Calculated properties

[DFT (PBEsol)] Ge₃Si₄Sn₅ in P3m1, No. 156, -3% uniaxial strain along [1-100]: lattice constant a = 4.101 Å, lattice constant c = 20.98 Å, density = 4.905 g/cm³, mean distance to the nearest neighbour = 2.504 Å, shortest distance from Ge to its first shell of neighbours = 2.429 Å, longest distance from Ge to its first shell of neighbours = 2.646 Å
[DFT (PBEsol)] GeO₄Si in P-42₁m, No. 113: lattice constant a = 4.305 Å, lattice constant c = 5.581 Å, density = 5.289 g/cm³, mean distance to the nearest neighbour = 1.795 Å, shortest distance from Ge to its first shell of neighbours = 1.877 Å, longest distance from Ge to its first shell of neighbours = 1.891 Å
[DFT (LDA)] La2AlRuO6 in P4/mmm: lattice constant a = 3.824 Å, lattice constant c = 7.634 Å, density = 7.464 g/cm³, mean distance to the nearest neighbour = 2.042 Å
[DFT (PBEsol)] Al₃GaO₆ in R-3, No. 148, +1% biaxial strain in the (0001) plane: lattice constant a = 4.879 Å, lattice constant c = 26.14 Å, density = 4.561 g/cm³, mean distance to the nearest neighbour = 1.880 Å, shortest distance from Al to its first shell of neighbours = 1.863 Å, longest distance from Al to its first shell of neighbours = 2.000 Å
[DFT (PBEsol)] monoclinic indium germanate, +1% uniaxial strain along [001]: lattice constant a = 6.637 Å, lattice constant b = 8.832 Å, lattice constant c = 5.010 Å, density = 5.632 g/cm³, mean distance to the nearest neighbour = 1.825 Å, shortest distance from In to its first shell of neighbours = 2.122 Å; vs lab value: In2Ge2O7 (C2/m): a = 6.647, b = 8.773, c = 4.918 Å (300 K, X-ray diffraction, on the paper's own axes)
[PBE+D3(BJ)] S₂Se₄Ti₂V in P3m1, No. 156, +0.75% uniaxial strain along [1-100]: lattice constant a = 3.409 Å, lattice constant c = 17.23 Å, density = 5.063 g/cm³, mean distance to the nearest neighbour = 2.462 Å, shortest distance from Ti to its first shell of neighbours = 2.397 Å, longest distance from Ti to its first shell of neighbours = 2.551 Å
[DFT (PBE)] NbTi3Si2Ge2 in Pm: lattice constant a = 4.582 Å, lattice constant b = 3.636 Å, lattice constant c = 7.561 Å, density = 5.773 g/cm³, mean distance to the nearest neighbour = 2.595 Å, β of the conventional cell = 90.02 °
[DFT (PBEsol)] GeSi in P3m1, No. 156, at 1 GPa: lattice constant a = 3.898 Å, lattice constant c = 12.87 Å, density = 3.949 g/cm³, mean distance to the nearest neighbour = 2.382 Å, shortest distance from Ge to its first shell of neighbours = 2.391 Å, longest distance from Ge to its first shell of neighbours = 2.453 Å
[DFT (PBE)] Co₇GeSi in P3m1, No. 156, at 9 GPa: lattice constant a = 3.917 Å, lattice constant c = 7.240 Å, density = 8.858 g/cm³, mean distance to the nearest neighbour = 2.340 Å, shortest distance from Co to its first shell of neighbours = 2.287 Å, longest distance from Co to its first shell of neighbours = 2.940 Å
[DFT (r2SCAN)] CoNi₂PtSi₄ in Pm, No. 6, +1% uniaxial strain along [001]: lattice constant a = 5.179 Å, lattice constant b = 3.349 Å, lattice constant c = 5.843 Å, density = 7.927 g/cm³, mean distance to the nearest neighbour = 2.297 Å, shortest distance from Ni to its first shell of neighbours = 2.241 Å
[DFT (PBE)] AsPSnZn in I2₁2₁2₁, No. 24, -1% biaxial strain in the (001) plane: lattice constant a = 5.742 Å, lattice constant b = 5.771 Å, lattice constant c = 11.81 Å, density = 4.923 g/cm³, mean distance to the nearest neighbour = 2.459 Å, shortest distance from Zn to its first shell of neighbours = 2.394 Å
[DFT (PBE)] AlNTi in P31m, No. 157: lattice constant a = 5.072 Å, lattice constant c = 4.752 Å, density = 4.182 g/cm³, mean distance to the nearest neighbour = 2.042 Å
[DFT (PBEsol)] Al₃Ga₂InN₆ in P3m1, No. 156, -0.8% biaxial strain in the (11-20) plane: lattice constant a = 3.184 Å, lattice constant c = 15.52 Å, density = 5.074 g/cm³, mean distance to the nearest neighbour = 1.918 Å, shortest distance from N to its first shell of neighbours = 1.865 Å, longest distance from N to its first shell of neighbours = 2.164 Å
[DFT (PBE)] AuHO₂ in Pmn2₁, No. 31, at 10 GPa: lattice constant a = 3.527 Å, lattice constant b = 4.244 Å, lattice constant c = 5.146 Å, density = 9.916 g/cm³, mean distance to the nearest neighbour = 1.405 Å
[PBE+D3(BJ)] ScVCl6 in P-31m: lattice constant a = 6.182 Å, lattice constant c = 6.072 Å, density = 2.549 g/cm³, mean distance to the nearest neighbour = 2.393 Å
[DFT (LDA)] Al2NAs in Pmn21: lattice constant a = 3.445 Å, lattice constant b = 7.371 Å, lattice constant c = 4.722 Å, density = 3.958 g/cm³, mean distance to the nearest neighbour = 2.022 Å, shortest distance from Al to its first shell of neighbours = 1.901 Å
[DFT (PBE)] CoRuSn₂ in P2₁, No. 4, +0.5% biaxial strain in the (010) plane: lattice constant a = 5.146 Å, lattice constant b = 5.123 Å, lattice constant c = 5.170 Å, density = 9.682 g/cm³, mean distance to the nearest neighbour = 2.645 Å, shortest distance from Ru to its first shell of neighbours = 2.657 Å
[DFT (r2SCAN)] WMoGeSi3 in P4mm: lattice constant a = 3.237 Å, lattice constant c = 7.910 Å, density = 8.747 g/cm³, mean distance to the nearest neighbour = 2.591 Å, shortest distance from Si to its first shell of neighbours = 2.557 Å, longest distance from Si to its first shell of neighbours = 2.762 Å
[DFT (r2SCAN)] GeSSnTe in P4/mmm, No. 123, at 1 GPa: lattice constant a = 4.120 Å, lattice constant c = 6.000 Å, density = 5.722 g/cm³, mean distance to the nearest neighbour = 2.913 Å, shortest distance from Te to its first shell of neighbours = 2.913 Å, longest distance from Te to its first shell of neighbours = 3.000 Å
[rev-vdW-DF2] C₄Ge₄Si₇Sn in P3m1, No. 156: lattice constant a = 3.060 Å, lattice constant c = 30.77 Å, density = 4.353 g/cm³, mean distance to the nearest neighbour = 2.183 Å
[DFT (PBEsol)] monoclinic nickel diphosphide, -0.8% biaxial strain in the (100) plane: lattice constant a = 6.364 Å, lattice constant b = 5.521 Å, lattice constant c = 5.533 Å, density = 4.737 g/cm³, mean distance to the nearest neighbour = 2.163 Å, shortest distance from P to its first shell of neighbours = 2.163 Å; vs lab value: NiP2 (C2/c): a = 6.374, b = 5.616, c = 5.629 Å (single crystal, 100 K, single-crystal X-ray diffraction, on the paper's own axes); unstrained NiP2 (C2/c): density = 4.576 g/cm³ (x-ray)
[DFT (PBE)] CdZn4S5 in I-4m2, +1% biaxial strain in the (110) plane: lattice constant a = 3.901 Å, lattice constant c = 28.17 Å, density = 4.140 g/cm³, mean distance to the nearest neighbour = 2.389 Å, shortest distance from Cd to its first shell of neighbours = 2.549 Å, longest distance from Cd to its first shell of neighbours = 2.549 Å
[DFT (PBE)] Au3Ag2In2Sn2 in Imm2, -2.25% biaxial strain in the (100) plane: lattice constant a = 4.731 Å, lattice constant b = 4.580 Å, lattice constant c = 19.40 Å, density = 10.06 g/cm³, mean distance to the nearest neighbour = 2.801 Å, shortest distance from Au to its first shell of neighbours = 2.787 Å
[DFT (PBE)] tetragonal CoLa₂O₄ in I4/mmm, No. 139: lattice constant a = 3.838 Å, lattice constant c = 12.82 Å, density = 7.044 g/cm³, mean distance to the nearest neighbour = 2.151 Å, shortest distance from O to its first shell of neighbours = 1.919 Å, longest distance from O to its first shell of neighbours = 2.334 Å